r²SCAN run on Ca-Pt-Zn-Ga compound Ca2Pt2Zn3Ga in No. 8 finished: interband ε2 (3 eV) = 9.1, interband ε2 (5 eV) = 3.6
r²SCAN+rVV10 run on CsPuGeS3 in No. 11 finished: electron mass (along b) = 0.19 m_e, electron mass (at 10° from a) = 8.9 m_e, electron mass (at 10° from the normal to the ab plane) = 19 m_e
r²SCAN run on Ba3YTc2O9 (barium yttrium technetium oxide) in No. 194 finished: field gradient Vzz (Y) = 0.36 ×10²¹ V/m², field gradient's asymmetry (Y) = 0.00, field gradient Vzz (Tc) = -2.58 ×10²¹ V/m², field gradient's asymmetry (Tc) = 0.00, quadrupole coupling size (Tc) = 8.05 MHz, highest NQR line (Tc) = 1.34 MHz
r²SCAN run on Pd2AuZn5 in I4/mmm finished: elastic constant (C11) = 186 GPa, elastic constant (C12) = 87.1 GPa, elastic constant (C13) = 124 GPa, elastic constant (C33) = 139 GPa, elastic constant (C44) = 61.6 GPa, elastic constant (C66) = 26.8 GPa
r²SCAN + SOC run on Ni-Pt compound NiPt in No. 141 finished: magnetic anisotropy constant = -5.64 MJ/m³, magnetic anisotropy energy = -0.92 meV per magnetic atom, spin magnetisation = 0.57 T; vs observed: Ni0.5Pt0.5 (alloy, Fm-3m): saturation moment per atom 0.22 μB (average moment per atom)
r²SCAN shifted to the HSE06 gap run on Zn2Ti3O8 (zinc titanium oxide) in No. 186 finished: refractive index at 589 nm (across c) = 2.34, refractive index at 589 nm (along c) = 2.12
r²SCAN+U run on CrVMoO7 (chromium vanadium molybdenum oxide) in No. 2 finished: distance to the next valence band of its spin = 0.01 eV
r²SCAN run on TlLa2ScO6 in P21/c finished: mean Bader basin volume (Tl) = 15.0 Å³, mean Bader basin volume (La) = 18.4 Å³, mean Bader basin volume (Sc) = 8.2 Å³, mean Bader basin volume (O) = 13.7 Å³
r²SCAN+rVV10 run on AuAsSe4 in No. 2 finished: elastic constant (C44) = 15.1 GPa, elastic constant (C55) = 15.2 GPa, elastic constant (C66) = 14.9 GPa, elastic constant (C14) = 11.1 GPa, elastic constant (C15) = -10.3 GPa, elastic constant (C16) = -9.6 GPa
r²SCAN + SOC run on Ni8IrS8 (nickel iridium sulfide) in No. 225 finished: spin magnetisation = 0.17 T
r²SCAN run on RaSr2(PO4)2 in R-3m finished: nearest neighbours (P–O) = 1.54 Å, nearest neighbours (Sr–O) = 2.64 Å, nearest neighbours (Ra–O) = 2.75 Å
r²SCAN run on V-Fe-Ru compound V3Fe2Ru2 in No. 166 finished: energy of formation = -0.2 eV/atom
r²SCAN+rVV10 run on C9H11N3O3S2 in No. 2 finished: energy above hull = 263 meV/atom, cohesive energy = 4.64 eV/atom, density = 1.69 g/cm³
r²SCAN+U run on C8H8N2Na2O14U in No. 2 finished: energy of formation = -1.3 eV/atom
r²SCAN run on Zr-Pt-Al compound ZrPtAl in No. 189 finished: unscreened plasma energy of free electrons = 3.26 eV, least unscreened plasma energy over polarisations = 2.40 eV, lowest plasmon = 16.92 eV, sunlight absorbed by an opaque piece = 43 %, daylight through a 10 nm film = 20 %, width of hyperbolic range = 0.00 eV
r²SCAN+rVV10 run on BaPt2BiSb in P21/m finished: energy of formation = -0.8 eV/atom
r²SCAN shifted to the HSE06 gap run on RbUBS4 in No. 11 finished: calculated onset above band gap = 0.06 eV, onset of direct absorption at 10 per μm = 3.36 eV, direct absorption at 589 nm = 0.53 per μm, efficiency of an ideal solar cell 0.5 μm thick by direct absorption = 18.3 %
r²SCAN shifted to the HSE06 gap run on RbScF4 (rubidium scandium fluoride) in No. 63 finished: refractive index at 589 nm (along a) = 1.42, refractive index at 589 nm (along b) = 1.44, refractive index at 589 nm (along c) = 1.45
r²SCAN run on Zr-Ir-Zn compound Zr2IrZn6 in No. 164 finished: unscreened plasma energy of free electrons = 3.08 eV, least unscreened plasma energy over polarisations = 2.60 eV, lowest plasmon = 13.99 eV, plasmonic quality −ε1/ε2 at 633 nm = 0.01, sunlight absorbed by an opaque piece = 40 %, daylight through a 10 nm film = 23 %
r²SCAN run on Mg-Ag-Ga compound Mg4Ag3Ga4 in No. 12 finished: mean Bader charge (Mg) = 1.56 e, mean Bader charge (Ag) = -1.14 e, mean Bader charge (Ga) = -0.69 e
r²SCAN run on Ni-Pd-Cu compound NiPd2Cu in No. 123 finished: resistivity times mean free path along worst axis = 10.5 ×10⁻¹⁶ Ω m², spin polarisation of current = 41 %
r²SCAN+U run on corundum-type Co2O3 finished: mean Bader basin volume (Co) = 7.1 Å³, mean Bader basin volume (O) = 9.4 Å³
r²SCAN+rVV10 run on C2H4CdN8O2 in No. 2 finished: electron mass (at 3° from b) = 2.7 m_e, electron mass (at 16° from [1−11]) = 20 m_e
r²SCAN + SOC run on C10H7Br3N2O in P-1 finished: valence spin splitting = 0.00 meV, valence spin splitting coefficient α = 0.00 eV Å, conduction spin splitting = 0.00 meV, conduction spin splitting coefficient α = 0.00 eV Å